First-principles data

Calculations on BaSrCrO4 (P2_1/m, no. 11) with r²SCAN+rVV10 yield a cell volume per atom of 16.6 Å³/atom. Calculations on LiTiAlGa (Pmm2, no. 25) with MACE-MPA-0 (machine-learned potential) yield a cell volume per atom of 15.2 Å³/atom. In experiments on FeB (Pnma), the volume is 8.23 Å³/atom (300 K, diffraction). With GGA-PBEsol, we obtain for FeB (Pnma, no. 62) a cell volume per atom of 7.7 Å³/atom. Calculations on ZrPd2In (P4/mmm, no. 123) with GGA-PBEsol yield a cell volume per atom of 17.9 Å³/atom. Calculations on NiRhAl4 (P4/mmm, no. 123) with mBEEF yield a cell volume per atom of 15.5 Å³/atom. Calculations on Rb3Na6Sb2AsO12 (I222) with r²SCAN yield a cell volume per atom of 16.5 Å³/atom. Measurements on Zr2Cu (I4/mmm) find a volume of 19.33 Å³/atom (diffraction). With PET-MAD-S 1.6 (machine-learned potential), we obtain for MoSi2-type Zr2Cu a cell volume per atom of 19.3 Å³/atom. With r²SCAN, we obtain for Y4P4Te3Se (Cm) a cell volume per atom of 24.1 Å³/atom. With GGA-PBEsol, we obtain for Zr6Ru2LiZn3 (I4mm, no. 107) a cell volume per atom of 17.5 Å³/atom. Calculations on Cd3Hg4STe6 (Cm, no. 8) with HSE yield a cell volume per atom of 33.8 Å³/atom. With EAM (force field), we obtain for Fe6Co2PdPtNi2 (Cm) a cell volume per atom of 11.8 Å³/atom. Calculations on SrCa5HfO8 (Immm, no. 71) with GGA-PBEsol yield a cell volume per atom of 14.7 Å³/atom. With SevenNet-l3i5 (machine-learned potential), we obtain for Mg4ZnSTe2Se2 (P1, no. 1) a cell volume per atom of 28.1 Å³/atom. Calculations on InGa3Al2P3Sb2As (P1, no. 1) with PET-OMat-S (machine-learned potential) yield a cell volume per atom of 25.0 Å³/atom. Calculations on Be2Zn3SSe4 (Cm) with GGA-PBEsol yield a cell volume per atom of 19.3 Å³/atom. With HSE, we obtain for Ga3BN3P (P3m1, no. 156) a cell volume per atom of 11.6 Å³/atom. Calculations on NbWMo2C2 (P2_1, no. 4) with r²SCAN yield a cell volume per atom of 12.8 Å³/atom. With SevenNet-l3i5 (machine-learned potential), we obtain for HfZr3Au2 (P4mm) a cell volume per atom of 21.2 Å³/atom. Calculations on In4SbSe3 (I4/mmm) with GGA-PBEsol yield a cell volume per atom of 25.1 Å³/atom. Calculations on Cr2Rh3 (I4/mmm, no. 139) with r²SCAN yield a cell volume per atom of 12.8 Å³/atom. Calculations on Y8P4TeSe3 (Imm2, no. 44) with GGA-PBEsol yield a cell volume per atom of 23.4 Å³/atom. With MACE-MPA-0 (machine-learned potential), we obtain for Li9Si2Ge (Immm, no. 71) a cell volume per atom of 15.0 Å³/atom. Calculations on Sr4CdInAg8Ga6 (I-42m, no. 121) with PET-OMat-S (machine-learned potential) yield a cell volume per atom of 23.3 Å³/atom. Calculations on Hf2CoGe2 (P4/mbm, no. 127) with r²SCAN+rVV10 yield a cell volume per atom of 16.1 Å³/atom. In experiments on LiTl (Pm-3m), the volume is 20.07 Å³/atom (diffraction). Calculations on B2 LiTl with r²SCAN+SOC yield a cell volume per atom of 20.2 Å³/atom. Calculations on LaLuO3 (R-3, no. 148) with OFR2 yield a cell volume per atom of 15.2 Å³/atom. Calculations on MnReAu2Ga4 (C2/m) with GGA-PBEsol yield a cell volume per atom of 15.6 Å³/atom. With HSE, we obtain for SrCa5Pt3Li3 (Cm, no. 8) a cell volume per atom of 28.9 Å³/atom. With r²SCAN, we obtain for Zr6FeGa2 (P-62m) a cell volume per atom of 19.8 Å³/atom. With vdW-DF2, we obtain for Hg2Zn3S3Te2 (Cm, no. 8) a cell volume per atom of 28.6 Å³/atom. Calculations on TaTi4Nb4 (Fmm2, no. 42) with PET-MAD-S 1.6 (machine-learned potential) yield a cell volume per atom of 17.7 Å³/atom. With TM, we obtain for Ag2In2STe3 (C2) (remark: doubtful: this method may have relaxed the cell to another structure than the given one) a cell volume per atom of 29.8 Å³/atom.